| Formula | Symmetry | System | experimental value | Method | Remark | Result |
|---|---|---|---|---|---|---|
| ordered Cd0.4Zn0.6Te | No. 8 | neutral Te vacancy (V_Te) (site 4 of 5), periodic cell with 30 atoms | Cd0.4Zn0.6Te (alloy, zincblende, F-43m): optical gap = 1.7 eV (film, direct, thermally evaporated, annealed at 400 C in Ar, UV-VIS-NIR spectroscopy) | DFT-r2SCAN | - | calculated max. energy gap near EF 1.661 eV; calculated highest occupied to lowest unoccupied eigenvalue gap 1.661 eV |
| La2NiO6Pt | No. 12 | Ga replacing Ni (Ga_Ni), 1 in every 4 substituted | - | DFT-r2SCAN | not the ground state; doubtful: the moment doesn't fit the electron count, so bands are partly filled on this k-mesh | calculated max. energy gap near EF 1.300 eV; calculated highest occupied to lowest unoccupied eigenvalue gap 0.000 eV |
| AgIMg2O6 | No. 146 | Cd replacing Ag (Cd_Ag), 1 in every 4 substituted | - | r2SCAN+rVV10 | - | calculated max. energy gap near EF 1.294 eV; calculated highest occupied to lowest unoccupied eigenvalue gap 0.000 eV |
| ordered Cd0.5Zn0.5Te | No. 115 | neutral Cd-on-Te antisite defect (Cd_Te) (next to 4 Cd), periodic cell with 32 atoms | - | r2SCAN+D3(BJ) | doubtful | calculated max. energy gap near EF 0.472 eV |
| sillimanite (Al2O5Si) | - | Ga replacing Al (Ga_Al) (6-fold site), 1 in every 8 substituted | undoped Al2O5Si (Pnma): band gap = 9.1 eV (single crystal, XPS valence edge plus core-level electron energy loss onset) | DFT-HSE06 | - | calculated max. energy gap near EF 6.791 eV; calculated highest occupied to lowest unoccupied eigenvalue gap 6.791 eV |
| ordered Rb0.8K0.2H | No. 166 | Ba replacing Rb (Ba_Rb) (site 2 of 2), 1 in every 12 substituted | - | r2SCAN50 | - | calculated max. energy gap near EF 4.587 eV; calculated highest occupied to lowest unoccupied eigenvalue gap 0.000 eV |
| Br2CaClNa | No. 63 | neutral Na-on-Ca antisite defect (Na_Ca), periodic cell with 30 atoms | - | r2SCAN+D4 | - | calculated max. energy gap near EF 4.989 eV; calculated highest occupied to lowest unoccupied eigenvalue gap 0.000 eV |
| zinc-blende Si0.5Ge0.5 | - | - | Si0.5Ge0.5 (alloy, amorphous): optical gap = 1.45 eV (film, hydrogenated a-Si,Ge:H, about 50 at.% Ge, glow discharge, Tauc plot) | DFT-r2SCAN | - | calculated max. energy gap near EF 0.773 eV; calculated highest occupied to lowest unoccupied eigenvalue gap 0.773 eV |
| alpha-PbO2-type germanium(IV) oxide | - | Co replacing Ge (Co_Ge), 1 in every 8 substituted | undoped GeO2 (rutile, P42/mnm): band gap = 4.68 eV (10 K, optical absorption) | B3PW91 | doubtful: the run may have ended in a false, metastable or unconverged electronic or spin state | calculated max. energy gap near EF 2.086 eV; calculated highest occupied to lowest unoccupied eigenvalue gap 2.086 eV; net spin magnetisation per cell 1 Bohr magnetons; maximum atom-resolved spin moment 0.894 Bohr magnetons |
| ordered In0.375Ga0.625P0.875As0.125 | No. 25 | - | - | DFT-HSE06 | - | calculated max. energy gap near EF 1.707 eV; calculated highest occupied to lowest unoccupied eigenvalue gap 1.707 eV |
| pyrite-type MgSe2 | Pa-3 | Br substituting for Se, 1 in 16 | - | HSE06@PBE | - | calculated max. energy gap near EF 1.385 eV; calculated highest occupied to lowest unoccupied eigenvalue gap 1.385 eV; net spin magnetisation per cell 1 Bohr magnetons; maximum atom-resolved spin moment 0.297 Bohr magnetons |
| HgGeF6 | R-3 | S substituting for F, 1 in 24 | - | PBEsol+D3 | - | calculated max. energy gap near EF 0.959 eV; calculated highest occupied to lowest unoccupied eigenvalue gap 0.959 eV |